Within r2SCAN, rhombohedral Mo2TaVC4 in R-3m is found to have a mean atomic volume of 10 Å^3/atom.

Within HSE06, monoclinic ordered Mg0.5Cd0.5Se in Cm is found to have a mean atomic volume of 28 Å^3/atom.

Within LDA, HRhTe2 in Pmn21 is found to have a mean atomic volume of 21 Å^3/atom.

Within PET-OMat-S (machine-learned potential), orthorhombic zirconium(IV) oxide (ZrO2) in Pca21 (+1% biaxial strain in the (010) plane) is found to have a mean atomic volume of 12 Å^3/atom. Experiment gives unstrained ZrO2 (Pca21) a volume of 11.28 Å³/atom (diffraction).

Within Stillinger-Weber (force field), rhombohedral ordered Hg0.75Zn0.25Se in R3m (-1% biaxial strain in the (11-20) plane) is found to have a mean atomic volume of 26 Å^3/atom.

Within rVV10, monoclinic iodine dioxide fluoride (IO2F) in Cc is found to have a mean atomic volume of 16 Å^3/atom.

Within HSE06, monoclinic Pb2HfGeN4 in Cm is found to have a mean atomic volume of 16 Å^3/atom.

Within HSE06, tetragonal Li4OBr2 in I4/mmm (+1.5% uniaxial strain along [110]) is found to have a mean atomic volume of 15 Å^3/atom.